hexagonal SrIn₂P₂ in No. 194 by r²SCAN+rVV10 → mean atomic volume 26.1 Å^3/atom; vs expt.: volume = 25.86 Å³/atom (90 K, diffraction)
monoclinic CsBi₂BS₅ in No. 12, spin-unpolarized by r²SCAN+rVV10 → computed lowest direct bandgap 1.47 eV
Li6O(CO3)2 in Immm by r2SCAN → computed band gap 5.15 eV
Rb2PdAs2 in Cmcm by an optimally tuned hybrid (PBE-based, with a spin-orbit correction) → computed difference between the minimum direct gap and the fundamental gap with the optimally tuned hybrid functional 0.16 eV
monoclinic CrF₂ in No. 14 by r²SCAN+rVV10 → density 3.90 g/cm3, cohesive energy E_c 4.55 eV/atom; vs expt.: density = 3.79 g/cm³ (monoclinic), cohesive energy = 4.75 eV per atom (heats of formation)
monoclinic CsAuS₃ in No. 11 by HSE06 → computed lowest direct bandgap 2.60 eV
Mg3Br4Cl2 in C2/m by r²SCAN+rVV10 → E_f -1.88 eV/atom
monoclinic LaMgNi₄B₄ in No. 5 by r2SCAN → mean atomic volume 12.1 Å^3/atom